First-principles data

Crystal & Space group & Case & Theory & Remark & Result & observed \\
\hline
RbYS2 & R-3m & +1% biaxial strain in the (11-20) plane & PET-OMAD-S (machine-learned potential) & - & lowest optical phonon at the zone centre (negative if imaginary) 71.76 cm⁻¹ & - \\
CdI2-type FeI2 & - & - & r2SCAN+rVV10 & - & lattice constant a 4.001 Å; lattice constant c 6.728 Å; density 5.513 g/cm³; mean distance to the nearest neighbour 2.816 Å & a = 4.04, c = 6.75 Å (CdI2 type), density = 5.3 g/cm³ \\
hexagonal close-packed Pd & - & +2% biaxial strain parallel to (10-10), zero out-of-plane strain & PBEsol & without LO-TO splitting & top optical phonon 198 cm⁻¹ & - \\
SnHfSe4 & - & atomically thin sheet, biaxially strained in plane by -0.5% & HSEsol & doubtful: the step to a band edge, which was taken from another method's bands, may not hold here & theoretical band gap 0.00 eV & - \\
Al2NP & P3m1, trigonal & - & PBE+D3 & doubtful & volume 14.9 Å³ per atom & - \\
ordered Hf0.5Zr0.5SiO4 & C222, orthorhombic & - & LDA & - & volume 11.1 Å³ per atom & - \\
Ge2SiC & Pmm2, orthorhombic & P = 3 GPa & PBEsol & - & density of states within about 0.2 eV of the Fermi level 0.145 states/eV per atom & - \\
In4BSb5 & Cm & - & PBE & - & volume 32.2 Å³ per atom & - \\
ZrTe2 & P-3m1, trigonal & - & PBE+D3(BJ) & - & resistivity times mean free path, ρλ (mean over directions) 28.36 10⁻¹⁶ Ω m²; resistivity times mean free path, ρλ (in the basal plane) 22.25 10⁻¹⁶ Ω m²; resistivity times mean free path, ρλ (along c) 62.93 10⁻¹⁶ Ω m²; Poisson's ratio (Hill average) 0.198; longitudinal speed of sound in a polycrystal 3.175 km/s; transverse speed of sound in a polycrystal 1.947 km/s & - \\
HfSrSb2S2 & P4mm, tetragonal & - & r2SCAN & - & volume 24.3 Å³ per atom & - \\
WVAs2Cl2 & P-6m2 & at 6 GPa & LDA & - & density of states within about 0.2 eV of the Fermi level 0.591 states/eV per atom & - \\
TiRuCN & P63mc, hexagonal & P = 2 GPa & WC & - & density of states within about 0.2 eV of the Fermi level 0.441 states/eV per atom & - \\
ScB5N6 & P-6m2, hexagonal & - & r2SCAN+D3(BJ) & - & density of states within about 0.4 eV of the Fermi level 0.119 states/eV per atom & - \\
Cd5ZnSSe5 & Pm & +1.2% uniaxial strain along [010] & Stillinger-Weber (force field) & - & energy relative to the unstrained cell 0.993 meV/atom; uniaxial stress, positive in tension 1.001 GPa & - \\
ordered CsPbBr1.5Cl1.5 & R-3m, rhombohedral & +2% biaxial strain parallel to (0001), zero out-of-plane strain & rev-vdW-DF2 & - & energy relative to the unstrained cell 4.386 meV/atom; mean in-plane stress, positive in tension 0.839 GPa & - \\
Pb2Pt & I4/mmm, tetragonal & - & PBE+D3(BJ) & without LO-TO splitting & top optical phonon 104 cm⁻¹ & - \\
Ni4CeSi & Cmmm, orthorhombic & -1.5% (001) biaxial strain & PBE & - & energy relative to the unstrained cell 4.807 meV/atom; mean in-plane stress, positive in tension -3.876 GPa & - \\
MnP-type NiSi & - & -2% (001) biaxial strain & GFN1-xTB (tight binding) & doubtful: it relaxed to a cell whose proportions differ from the given one's by over 8% & energy relative to the unstrained cell 5.050 meV/atom; mean in-plane stress, positive in tension -2.782 GPa & - \\
TiPbO3 & Pm-3m, cubic & using the PbZrO3 cell parameters & PBEsol & - & shear modulus (Hill average) 56.03 GPa; Young's modulus (Hill average) 138.1 GPa; elastic constant C11 129.3 GPa; elastic constant C12 64.18 GPa; elastic constant C44 80.60 GPa & unstrained TiPbO3 (P4mm): Young's modulus = 81 GPa (298 K); unstrained TiPbO3 (cubic paraelectric, Pm-3m): C11 = 234 GPa (783 K), C44 = 62 GPa (783 K) \\
Heusler InCu2Y & Fm-3m, cubic & - & SevenNet-0 (machine-learned potential) & - & volume 18.4 Å³ per atom & volume = 17.98 Å³/atom (diffraction) \\
VMoS4 & P-6m2, hexagonal & uniaxially strained by +1% along [1-100] & rev-vdW-DF2 & - & volume 17.5 Å³ per atom & - \\
Sn2ZrBa3O9 & P4/mmm, tetragonal & - & r2SCAN & - & bulk modulus 160 GPa & - \\
SnNiAg2 & F-43m, cubic & - & WC & - & density of states within about 0.2 eV of the Fermi level 0.442 states/eV per atom; mean Fermi velocity 7.559 10⁵ m/s & - \\
AlTh2 & I4/mcm, tetragonal & - & r2SCAN & - & volume 28.2 Å³ per atom & - \\
ordered Na0.25Li1.75O & Cm, monoclinic & - & SevenNet-l3i5+D3(BJ) (machine-learned potential) & - & shear modulus (Hill average) 47.31 GPa; Young's modulus (Hill average) 116.0 GPa & - \\
SnS2 & Fd-3m, cubic & - & PBEsol & - & mean electron mass 0.40 electron masses & - \\
ordered Mg0.8Zn0.2O & I4/m, tetragonal & - & PBE+D3(BJ) & - & volume 9.7 Å³ per atom & - \\
VTiO4 & I-4m2, tetragonal & - & PBE & - & volume 11.3 Å³ per atom & - \\
HfCrSr2O6 & Fm-3m, cubic & - & PBEsol & - & net moment 0.20 μB per atom & - \\
SiSbAsO7 & P63, hexagonal & +0.8% (11-20) biaxial strain & PBE & - & mean electron mass 0.50 electron masses & - \\
rutile TiO2 & P42/mnm, tetragonal & uniaxial ε_[001] = +2%, ε⊥ = 0 & rSCAN & - & energy relative to the unstrained cell 5.961 meV/atom; uniaxial stress, positive in tension 9.738 GPa & - \\
A15 IrTi3 & - & uniaxially strained by -1.6% along [111] & PET-MAD-S 1.6 (machine-learned potential) & - & volume 15.6 Å³ per atom & unstrained IrTi3 (Pm-3n): volume = 15.71 Å³/atom (diffraction) \\